{"compound": "Cs4SbP3", "space_group": "Pmmm", "method": "a learned potential, harmonic, on a structure that the potential relaxed and DFT didn't", "lowest Γ-point optical phonon frequency from a machine-learned potential (negative if imaginary) [cm^-1]": -17, "ML-potential frequency of the top Gamma-point phonon excluding the LO shift [cm^-1]": 520, "minimum phonon frequency over cell-doubling q-points with a machine-learned interatomic potential (negative values denote imaginary frequencies) [cm^-1]": -20, "MLIP minimum phonon frequency ω_min (negative if imaginary, otherwise 0) [cm^-1]": -20, "highest phonon frequency from a machine-learned interatomic potential [cm^-1]": 520}
{"compound": "Pd6Y2B", "space_group": "P4/mmm", "method": "PET-MAD, harmonic, on a structure that the potential relaxed and DFT didn't", "lowest Γ-point optical phonon frequency from a machine-learned potential (negative if imaginary) [cm^-1]": 23, "ML-potential frequency of the top Gamma-point phonon excluding the LO shift [cm^-1]": 504, "minimum phonon frequency over cell-doubling q-points with a machine-learned interatomic potential (negative values denote imaginary frequencies) [cm^-1]": 24, "MLIP minimum phonon frequency ω_min (negative if imaginary, otherwise 0) [cm^-1]": 0, "highest phonon frequency from a machine-learned interatomic potential [cm^-1]": 602, "first moment of the normalised phonon DOS from a machine-learned potential [cm^-1]": 160}
{"compound": "BaRb2O2", "space_group": "I-42d", "system": "element: Ba", "method": "PET-OMAD, harmonic, on a structure that the potential relaxed and DFT didn't", "lowest Γ-point optical phonon frequency from a machine-learned potential (negative if imaginary) [cm^-1]": 17, "ML-potential frequency of the top Gamma-point phonon excluding the LO shift [cm^-1]": 377, "minimum phonon frequency over cell-doubling q-points with a machine-learned interatomic potential (negative values denote imaginary frequencies) [cm^-1]": -17, "MLIP minimum phonon frequency ω_min (negative if imaginary, otherwise 0) [cm^-1]": -17, "highest phonon frequency from a machine-learned interatomic potential [cm^-1]": 389}
{"compound": "SrNa10P4O16", "space_group": "P-421c", "method": "PET-MAD, harmonic, on a structure that the potential relaxed and DFT didn't", "lowest Γ-point optical phonon frequency from a machine-learned potential (negative if imaginary) [cm^-1]": -40, "ML-potential frequency of the top Gamma-point phonon excluding the LO shift [cm^-1]": 1082, "minimum phonon frequency over cell-doubling q-points with a machine-learned interatomic potential (negative values denote imaginary frequencies) [cm^-1]": -39, "MLIP minimum phonon frequency ω_min (negative if imaginary, otherwise 0) [cm^-1]": -40, "highest phonon frequency from a machine-learned interatomic potential [cm^-1]": 1103}
{"compound": "BaRbAs", "space_group": "F-43m", "system": "element: Ba", "method": "PET-OMAD, harmonic (on a structure that the potential relaxed and DFT didn't)", "lowest Γ-point optical phonon frequency from a machine-learned potential (negative if imaginary) [cm^-1]": 90, "ML-potential frequency of the top Gamma-point phonon excluding the LO shift [cm^-1]": 116, "minimum phonon frequency over cell-doubling q-points with a machine-learned interatomic potential (negative values denote imaginary frequencies) [cm^-1]": 23, "MLIP minimum phonon frequency ω_min (negative if imaginary, otherwise 0) [cm^-1]": 0, "highest phonon frequency from a machine-learned interatomic potential [cm^-1]": 141, "first moment of the normalised phonon DOS from a machine-learned potential [cm^-1]": 81}
{"compound": "Be22NiHf6", "space_group": "Fm-3m", "method": "a learned potential, harmonic, on a structure that the potential relaxed and DFT didn't", "lowest Γ-point optical phonon frequency from a machine-learned potential (negative if imaginary) [cm^-1]": 54, "ML-potential frequency of the top Gamma-point phonon excluding the LO shift [cm^-1]": 627, "minimum phonon frequency over cell-doubling q-points with a machine-learned interatomic potential (negative values denote imaginary frequencies) [cm^-1]": 37, "MLIP minimum phonon frequency ω_min (negative if imaginary, otherwise 0) [cm^-1]": 0, "highest phonon frequency from a machine-learned interatomic potential [cm^-1]": 628, "first moment of the normalised phonon DOS from a machine-learned potential [cm^-1]": 394}
{"compound": "GaInAg2S4", "space_group": "I-4", "system": "element: Ag", "method": "a learned potential, harmonic, on a structure that the potential relaxed and DFT didn't", "lowest Γ-point optical phonon frequency from a machine-learned potential (negative if imaginary) [cm^-1]": 32, "ML-potential frequency of the top Gamma-point phonon excluding the LO shift [cm^-1]": 361, "minimum phonon frequency over cell-doubling q-points with a machine-learned interatomic potential (negative values denote imaginary frequencies) [cm^-1]": 31, "MLIP minimum phonon frequency ω_min (negative if imaginary, otherwise 0) [cm^-1]": 0, "highest phonon frequency from a machine-learned interatomic potential [cm^-1]": 390, "first moment of the normalised phonon DOS from a machine-learned potential [cm^-1]": 192}
{"compound": "OsZrH2", "space_group": "P4/mmm", "system": "element: H", "method": "PET-MAD, harmonic (on a structure that the potential relaxed and DFT didn't)", "lowest Γ-point optical phonon frequency from a machine-learned potential (negative if imaginary) [cm^-1]": 116, "ML-potential frequency of the top Gamma-point phonon excluding the LO shift [cm^-1]": 1102, "minimum phonon frequency over cell-doubling q-points with a machine-learned interatomic potential (negative values denote imaginary frequencies) [cm^-1]": 56, "MLIP minimum phonon frequency ω_min (negative if imaginary, otherwise 0) [cm^-1]": 0, "highest phonon frequency from a machine-learned interatomic potential [cm^-1]": 1338, "first moment of the normalised phonon DOS from a machine-learned potential [cm^-1]": 458}
{"compound": "rhombohedral potassium iodate", "space_group": "R3m", "method": "a learned potential, harmonic, on a structure that the potential relaxed and DFT didn't", "lowest Γ-point optical phonon frequency from a machine-learned potential (negative if imaginary) [cm^-1]": 88, "ML-potential frequency of the top Gamma-point phonon excluding the LO shift [cm^-1]": 772, "minimum phonon frequency over cell-doubling q-points with a machine-learned interatomic potential (negative values denote imaginary frequencies) [cm^-1]": -79, "MLIP minimum phonon frequency ω_min (negative if imaginary, otherwise 0) [cm^-1]": -79, "highest phonon frequency from a machine-learned interatomic potential [cm^-1]": 841}
{"compound": "Cu3SbTe4", "space_group": "I-42m", "method": "PET-OMAD, harmonic (on a structure that the potential relaxed and DFT didn't)", "lowest Γ-point optical phonon frequency from a machine-learned potential (negative if imaginary) [cm^-1]": 50, "ML-potential frequency of the top Gamma-point phonon excluding the LO shift [cm^-1]": 187, "minimum phonon frequency over cell-doubling q-points with a machine-learned interatomic potential (negative values denote imaginary frequencies) [cm^-1]": 30, "MLIP minimum phonon frequency ω_min (negative if imaginary, otherwise 0) [cm^-1]": 0, "highest phonon frequency from a machine-learned interatomic potential [cm^-1]": 191, "first moment of the normalised phonon DOS from a machine-learned potential [cm^-1]": 120}
{"compound": "Bi2Ba2K3H", "space_group": "I-4m2", "system": "element: Ba", "method": "PET-MAD, harmonic (on a structure that the potential relaxed and DFT didn't)", "lowest Γ-point optical phonon frequency from a machine-learned potential (negative if imaginary) [cm^-1]": 33, "ML-potential frequency of the top Gamma-point phonon excluding the LO shift [cm^-1]": 777, "minimum phonon frequency over cell-doubling q-points with a machine-learned interatomic potential (negative values denote imaginary frequencies) [cm^-1]": 19, "MLIP minimum phonon frequency ω_min (negative if imaginary, otherwise 0) [cm^-1]": 0, "highest phonon frequency from a machine-learned interatomic potential [cm^-1]": 836, "first moment of the normalised phonon DOS from a machine-learned potential [cm^-1]": 160}
{"compound": "CoLiP", "space_group": "P4/nmm", "method": "a learned potential, harmonic, on a structure that the potential relaxed and DFT didn't", "lowest Γ-point optical phonon frequency from a machine-learned potential (negative if imaginary) [cm^-1]": 213, "ML-potential frequency of the top Gamma-point phonon excluding the LO shift [cm^-1]": 408, "minimum phonon frequency over cell-doubling q-points with a machine-learned interatomic potential (negative values denote imaginary frequencies) [cm^-1]": 56, "MLIP minimum phonon frequency ω_min (negative if imaginary, otherwise 0) [cm^-1]": 0, "highest phonon frequency from a machine-learned interatomic potential [cm^-1]": 419, "first moment of the normalised phonon DOS from a machine-learned potential [cm^-1]": 281}
{"compound": "InPd2Na", "space_group": "I4/mmm", "method": "a learned potential, harmonic, on a structure that the potential relaxed and DFT didn't", "lowest Γ-point optical phonon frequency from a machine-learned potential (negative if imaginary) [cm^-1]": 114, "ML-potential frequency of the top Gamma-point phonon excluding the LO shift [cm^-1]": 264, "minimum phonon frequency over cell-doubling q-points with a machine-learned interatomic potential (negative values denote imaginary frequencies) [cm^-1]": 35, "MLIP minimum phonon frequency ω_min (negative if imaginary, otherwise 0) [cm^-1]": 0, "highest phonon frequency from a machine-learned interatomic potential [cm^-1]": 270, "first moment of the normalised phonon DOS from a machine-learned potential [cm^-1]": 146}
{"compound": "GeIr2Se3", "space_group": "P21", "system": "element: Ge", "method": "a learned potential, harmonic, on a structure that the potential relaxed and DFT didn't", "lowest Γ-point optical phonon frequency from a machine-learned potential (negative if imaginary) [cm^-1]": 112, "ML-potential frequency of the top Gamma-point phonon excluding the LO shift [cm^-1]": 279, "minimum phonon frequency over cell-doubling q-points with a machine-learned interatomic potential (negative values denote imaginary frequencies) [cm^-1]": 72, "MLIP minimum phonon frequency ω_min (negative if imaginary, otherwise 0) [cm^-1]": 0, "highest phonon frequency from a machine-learned interatomic potential [cm^-1]": 284, "first moment of the normalised phonon DOS from a machine-learned potential [cm^-1]": 196}
{"compound": "indium sulphide", "space_group": "Pm", "system": "element: In", "method": "PET-OMAD, harmonic (on a structure that the potential relaxed and DFT didn't)", "lowest Γ-point optical phonon frequency from a machine-learned potential (negative if imaginary) [cm^-1]": -40, "ML-potential frequency of the top Gamma-point phonon excluding the LO shift [cm^-1]": 357, "minimum phonon frequency over cell-doubling q-points with a machine-learned interatomic potential (negative values denote imaginary frequencies) [cm^-1]": -43, "MLIP minimum phonon frequency ω_min (negative if imaginary, otherwise 0) [cm^-1]": -43, "highest phonon frequency from a machine-learned interatomic potential [cm^-1]": 368, "measured": "In2S3 (tetragonal defect spinel, I41/amd): highest zone-centre phonon 367 cm⁻¹ (Raman scattering)"}
{"compound": "yttrium digermanate", "space_group": "P41212", "method": "a learned potential, harmonic, on a structure that the potential relaxed and DFT didn't", "lowest Γ-point optical phonon frequency from a machine-learned potential (negative if imaginary) [cm^-1]": 67, "ML-potential frequency of the top Gamma-point phonon excluding the LO shift [cm^-1]": 918, "minimum phonon frequency over cell-doubling q-points with a machine-learned interatomic potential (negative values denote imaginary frequencies) [cm^-1]": 39, "MLIP minimum phonon frequency ω_min (negative if imaginary, otherwise 0) [cm^-1]": 0, "highest phonon frequency from a machine-learned interatomic potential [cm^-1]": 935, "first moment of the normalised phonon DOS from a machine-learned potential [cm^-1]": 391}
{"compound": "InAcY", "space_group": "P63/mmc", "method": "PET-OMat, harmonic, on a structure that the potential relaxed and DFT didn't", "lowest Γ-point optical phonon frequency from a machine-learned potential (negative if imaginary) [cm^-1]": 45, "ML-potential frequency of the top Gamma-point phonon excluding the LO shift [cm^-1]": 137, "minimum phonon frequency over cell-doubling q-points with a machine-learned interatomic potential (negative values denote imaginary frequencies) [cm^-1]": -34, "MLIP minimum phonon frequency ω_min (negative if imaginary, otherwise 0) [cm^-1]": -34, "highest phonon frequency from a machine-learned interatomic potential [cm^-1]": 140}
{"compound": "Na3PO4", "space_group": "Pnma", "method": "a learned potential, harmonic, on a structure that the potential relaxed and DFT didn't", "lowest Γ-point optical phonon frequency from a machine-learned potential (negative if imaginary) [cm^-1]": 44, "ML-potential frequency of the top Gamma-point phonon excluding the LO shift [cm^-1]": 1115, "minimum phonon frequency over cell-doubling q-points with a machine-learned interatomic potential (negative values denote imaginary frequencies) [cm^-1]": 31, "MLIP minimum phonon frequency ω_min (negative if imaginary, otherwise 0) [cm^-1]": 0, "highest phonon frequency from a machine-learned interatomic potential [cm^-1]": 1122, "first moment of the normalised phonon DOS from a machine-learned potential [cm^-1]": 405}
{"compound": "MoTi2H2", "space_group": "I4/mmm", "system": "element: Mo", "method": "PET-OMAD, harmonic (on a structure that the potential relaxed and DFT didn't)", "lowest Γ-point optical phonon frequency from a machine-learned potential (negative if imaginary) [cm^-1]": 175, "ML-potential frequency of the top Gamma-point phonon excluding the LO shift [cm^-1]": 1288, "minimum phonon frequency over cell-doubling q-points with a machine-learned interatomic potential (negative values denote imaginary frequencies) [cm^-1]": 105, "MLIP minimum phonon frequency ω_min (negative if imaginary, otherwise 0) [cm^-1]": 0, "highest phonon frequency from a machine-learned interatomic potential [cm^-1]": 1301, "first moment of the normalised phonon DOS from a machine-learned potential [cm^-1]": 605}
{"compound": "LiCl3", "space_group": "Pnma", "method": "a learned potential, harmonic, on a structure that the potential relaxed and DFT didn't", "lowest Γ-point optical phonon frequency from a machine-learned potential (negative if imaginary) [cm^-1]": -20, "ML-potential frequency of the top Gamma-point phonon excluding the LO shift [cm^-1]": 544, "minimum phonon frequency over cell-doubling q-points with a machine-learned interatomic potential (negative values denote imaginary frequencies) [cm^-1]": -18, "MLIP minimum phonon frequency ω_min (negative if imaginary, otherwise 0) [cm^-1]": -20, "highest phonon frequency from a machine-learned interatomic potential [cm^-1]": 546}
{"compound": "Ir3Ta3Sb4", "space_group": "I-43d", "system": "element: Sb", "method": "a learned potential, harmonic, on a structure that the potential relaxed and DFT didn't", "lowest Γ-point optical phonon frequency from a machine-learned potential (negative if imaginary) [cm^-1]": 58, "ML-potential frequency of the top Gamma-point phonon excluding the LO shift [cm^-1]": 256, "minimum phonon frequency over cell-doubling q-points with a machine-learned interatomic potential (negative values denote imaginary frequencies) [cm^-1]": 41, "MLIP minimum phonon frequency ω_min (negative if imaginary, otherwise 0) [cm^-1]": 0, "highest phonon frequency from a machine-learned interatomic potential [cm^-1]": 256, "first moment of the normalised phonon DOS from a machine-learned potential [cm^-1]": 134}
{"compound": "TiHfH3", "space_group": "Cmme", "system": "element: H", "method": "PET-OMat, harmonic (on a structure that the potential relaxed and DFT didn't)", "lowest Γ-point optical phonon frequency from a machine-learned potential (negative if imaginary) [cm^-1]": 106, "ML-potential frequency of the top Gamma-point phonon excluding the LO shift [cm^-1]": 1406, "minimum phonon frequency over cell-doubling q-points with a machine-learned interatomic potential (negative values denote imaginary frequencies) [cm^-1]": 69, "MLIP minimum phonon frequency ω_min (negative if imaginary, otherwise 0) [cm^-1]": 0, "highest phonon frequency from a machine-learned interatomic potential [cm^-1]": 1406, "first moment of the normalised phonon DOS from a machine-learned potential [cm^-1]": 804}
{"compound": "dilanthanum tricarbide", "space_group": "C2/m", "method": "PET-OMat, harmonic (on a structure that the potential relaxed and DFT didn't)", "lowest Γ-point optical phonon frequency from a machine-learned potential (negative if imaginary) [cm^-1]": 93, "ML-potential frequency of the top Gamma-point phonon excluding the LO shift [cm^-1]": 1540, "minimum phonon frequency over cell-doubling q-points with a machine-learned interatomic potential (negative values denote imaginary frequencies) [cm^-1]": 39, "MLIP minimum phonon frequency ω_min (negative if imaginary, otherwise 0) [cm^-1]": 0, "highest phonon frequency from a machine-learned interatomic potential [cm^-1]": 1540, "first moment of the normalised phonon DOS from a machine-learned potential [cm^-1]": 366}
{"compound": "In5Sb", "space_group": "Cmmm", "method": "a learned potential, harmonic, on a structure that the potential relaxed and DFT didn't", "lowest Γ-point optical phonon frequency from a machine-learned potential (negative if imaginary) [cm^-1]": 14, "ML-potential frequency of the top Gamma-point phonon excluding the LO shift [cm^-1]": 108, "minimum phonon frequency over cell-doubling q-points with a machine-learned interatomic potential (negative values denote imaginary frequencies) [cm^-1]": -25, "MLIP minimum phonon frequency ω_min (negative if imaginary, otherwise 0) [cm^-1]": -25, "highest phonon frequency from a machine-learned interatomic potential [cm^-1]": 115}
{"compound": "WGdH9", "space_group": "P-6m2", "system": "element: H", "method": "a learned potential, harmonic, on a structure that the potential relaxed and DFT didn't", "lowest Γ-point optical phonon frequency from a machine-learned potential (negative if imaginary) [cm^-1]": -295, "ML-potential frequency of the top Gamma-point phonon excluding the LO shift [cm^-1]": 2219, "minimum phonon frequency over cell-doubling q-points with a machine-learned interatomic potential (negative values denote imaginary frequencies) [cm^-1]": -283, "MLIP minimum phonon frequency ω_min (negative if imaginary, otherwise 0) [cm^-1]": -295, "highest phonon frequency from a machine-learned interatomic potential [cm^-1]": 2219}
{"compound": "TaWH4", "space_group": "P4/mmm", "system": "element: H", "method": "PET-MAD, harmonic, on a structure that the potential relaxed and DFT didn't", "lowest Γ-point optical phonon frequency from a machine-learned potential (negative if imaginary) [cm^-1]": 51, "ML-potential frequency of the top Gamma-point phonon excluding the LO shift [cm^-1]": 1377, "minimum phonon frequency over cell-doubling q-points with a machine-learned interatomic potential (negative values denote imaginary frequencies) [cm^-1]": -21, "MLIP minimum phonon frequency ω_min (negative if imaginary, otherwise 0) [cm^-1]": -21, "highest phonon frequency from a machine-learned interatomic potential [cm^-1]": 1426}
{"compound": "TeSeO4", "space_group": "P1", "method": "a learned potential, harmonic, on a structure that the potential relaxed and DFT didn't", "lowest Γ-point optical phonon frequency from a machine-learned potential (negative if imaginary) [cm^-1]": 43, "ML-potential frequency of the top Gamma-point phonon excluding the LO shift [cm^-1]": 950, "minimum phonon frequency over cell-doubling q-points with a machine-learned interatomic potential (negative values denote imaginary frequencies) [cm^-1]": -610, "MLIP minimum phonon frequency ω_min (negative if imaginary, otherwise 0) [cm^-1]": -610, "highest phonon frequency from a machine-learned interatomic potential [cm^-1]": 1082}
{"compound": "Ca2NaN", "space_group": "P-3m1", "method": "a learned potential, harmonic, on a structure that the potential relaxed and DFT didn't", "lowest Γ-point optical phonon frequency from a machine-learned potential (negative if imaginary) [cm^-1]": 39, "ML-potential frequency of the top Gamma-point phonon excluding the LO shift [cm^-1]": 385, "minimum phonon frequency over cell-doubling q-points with a machine-learned interatomic potential (negative values denote imaginary frequencies) [cm^-1]": 18, "MLIP minimum phonon frequency ω_min (negative if imaginary, otherwise 0) [cm^-1]": 0, "highest phonon frequency from a machine-learned interatomic potential [cm^-1]": 473, "first moment of the normalised phonon DOS from a machine-learned potential [cm^-1]": 212}
{"compound": "Ag3Li2H", "space_group": "P-3m1", "method": "PET-OMAD, harmonic (on a structure that the potential relaxed and DFT didn't)", "lowest Γ-point optical phonon frequency from a machine-learned potential (negative if imaginary) [cm^-1]": 44, "ML-potential frequency of the top Gamma-point phonon excluding the LO shift [cm^-1]": 894, "minimum phonon frequency over cell-doubling q-points with a machine-learned interatomic potential (negative values denote imaginary frequencies) [cm^-1]": 22, "MLIP minimum phonon frequency ω_min (negative if imaginary, otherwise 0) [cm^-1]": 0, "highest phonon frequency from a machine-learned interatomic potential [cm^-1]": 1079, "first moment of the normalised phonon DOS from a machine-learned potential [cm^-1]": 321}
{"compound": "ZrY3H12", "space_group": "P-6m2", "method": "a learned potential, harmonic, on a structure that the potential relaxed and DFT didn't", "lowest Γ-point optical phonon frequency from a machine-learned potential (negative if imaginary) [cm^-1]": 67, "ML-potential frequency of the top Gamma-point phonon excluding the LO shift [cm^-1]": 1503, "minimum phonon frequency over cell-doubling q-points with a machine-learned interatomic potential (negative values denote imaginary frequencies) [cm^-1]": -140, "MLIP minimum phonon frequency ω_min (negative if imaginary, otherwise 0) [cm^-1]": -278, "highest phonon frequency from a machine-learned interatomic potential [cm^-1]": 1586}
{"compound": "PtK2O", "space_group": "P4/mmm", "method": "PET-MAD, harmonic (on a structure that the potential relaxed and DFT didn't)", "lowest Γ-point optical phonon frequency from a machine-learned potential (negative if imaginary) [cm^-1]": 72, "ML-potential frequency of the top Gamma-point phonon excluding the LO shift [cm^-1]": 616, "minimum phonon frequency over cell-doubling q-points with a machine-learned interatomic potential (negative values denote imaginary frequencies) [cm^-1]": -25, "MLIP minimum phonon frequency ω_min (negative if imaginary, otherwise 0) [cm^-1]": -25, "highest phonon frequency from a machine-learned interatomic potential [cm^-1]": 728}
{"compound": "CaNa10P4O16", "space_group": "P-421c", "method": "PET-MAD, harmonic, on a structure that the potential relaxed and DFT didn't", "lowest Γ-point optical phonon frequency from a machine-learned potential (negative if imaginary) [cm^-1]": -97, "ML-potential frequency of the top Gamma-point phonon excluding the LO shift [cm^-1]": 1084, "minimum phonon frequency over cell-doubling q-points with a machine-learned interatomic potential (negative values denote imaginary frequencies) [cm^-1]": -98, "MLIP minimum phonon frequency ω_min (negative if imaginary, otherwise 0) [cm^-1]": -98, "highest phonon frequency from a machine-learned interatomic potential [cm^-1]": 1105}